LAK predicts that TiRh₂Al (No. 225) (with the lattice vectors of TiCo₂Al) has a density of electronic states g(E) within roughly 0.2 eV on either side of the Fermi level of 0.662 states/eV per atom and an average band velocity magnitude at EF of 3.120 10⁵ m/s.
r²SCAN gives TaPdCuIn (No. 216) a density of electronic states g(E) within roughly 0.2 eV on either side of the Fermi level of 0.441 states/eV per atom, an average band velocity magnitude at EF of 4.732 10⁵ m/s, a shear modulus (VRH average) of 38.84 GPa, a Young's modulus (Voigt–Reuss–Hill average) of 108.5 GPa, an elastic tensor component C11 of 188.2 GPa and an elastic tensor component C12 of 167.3 GPa.
SG4 gives MoOBr₂ (No. 12) (ε_biax = +3.6% in the (100) plane, all other strains zero) a density of electronic states g(E) within roughly 0.2 eV on either side of the Fermi level of 0.437 states/eV per atom.
DFT-LDA gives Ti₃CoPd₂Ge₃ (No. 38) ((001) in-plane biaxial strain of +1%) a density of electronic states g(E) within roughly 0.2 eV on either side of the Fermi level of 0.831 states/eV per atom.
DFT-LDA gives Sc₄GaC₂Bi (No. 187) (with the lattice vectors of Sc₄GaC₂Sb) a density of electronic states g(E) within roughly 0.2 eV on either side of the Fermi level of 0.372 states/eV per atom.
GAM predicts that antiperovskite Co₄N ((001) in-plane biaxial strain of +2.25%) has a density of electronic states g(E) within roughly 0.2 eV on either side of the Fermi level of 1.342 states/eV per atom, a DOS spin polarization near EF of -88.21 %, a maximum local spin moment of 2.031 μB, a ΔE vs. the undeformed cell of 11.80 meV/atom and a mean in-plane stress (negative in compression) of 7.856 GPa. Measurements on Co4N (Pm-3m) find an ordered moment of 1.43 μB (film, for Co, 300 K, XMCD).
GGA-PBEsol predicts that MoNi₇ (No. 187) has a density of electronic states g(E) within roughly 0.2 eV on either side of the Fermi level of 1.153 states/eV per atom.
DFT-LDA gives PdIn (No. 221) ((110) in-plane biaxial strain of +3.6%) a density of electronic states g(E) within roughly 0.2 eV on either side of the Fermi level of 0.377 states/eV per atom, a ΔE vs. the undeformed cell of 23.04 meV/atom and a mean in-plane stress (negative in compression) of 5.420 GPa.
GGA-PBEsol gives V7Pd (I4/mmm) a density of electronic states g(E) within roughly 0.2 eV on either side of the Fermi level of 0.871 states/eV per atom.
DFT-LDA predicts that RuCu₂ (No. 164) (with the lattice vectors of NiCu₂) has a density of electronic states g(E) within roughly 0.2 eV on either side of the Fermi level of 0.745 states/eV per atom and an average band velocity magnitude at EF of 4.839 10⁵ m/s.
GGA-PBEsol predicts that VTa₂SiC₄ (No. 160) has a density of electronic states g(E) within roughly 0.2 eV on either side of the Fermi level of 0.365 states/eV per atom.
GGA-PBEsol gives Fe7Sn (I4/mmm) (-1% uniaxial strain along [001]) a density of electronic states g(E) within roughly 0.2 eV on either side of the Fermi level of 0.886 states/eV per atom, a DOS spin polarization near EF of -11.47 %, a maximum local spin moment of 2.442 μB, an E_MAE (easy axis > 0) of 0.046 meV/atom, a Ku of 0.616 MJ/m³ and an orbital moment m_orb of the most strongly magnetic element of 0.056 μB.
HSE gives HfFe₅ (No. 216) ((001) in-plane biaxial strain of -2%) a density of electronic states g(E) within roughly 0.2 eV on either side of the Fermi level of 0.223 states/eV per atom, a DOS spin polarization near EF of 24.05 % and a maximum local spin moment of 3.128 μB.
HSE predicts that Ir₃Si₂ (No. 164) has a density of electronic states g(E) within roughly 0.2 eV on either side of the Fermi level of 0.169 states/eV per atom.
GGA-PBEsol predicts that TiCoNi₂ (No. 123) ((001) in-plane biaxial strain of +2%) has a density of electronic states g(E) within roughly 0.2 eV on either side of the Fermi level of 0.877 states/eV per atom, an average band velocity magnitude at EF of 1.920 10⁵ m/s, a DOS spin polarization near EF of -57.33 %, a maximum local spin moment of 0.588 μB, an E_MAE (easy axis > 0) of -0.011 meV/atom and a Ku of -0.153 MJ/m³.
GGA-PBEsol predicts that PbTiSe₃ (No. 221) has a density of electronic states g(E) within roughly 0.2 eV on either side of the Fermi level of 0.489 states/eV per atom.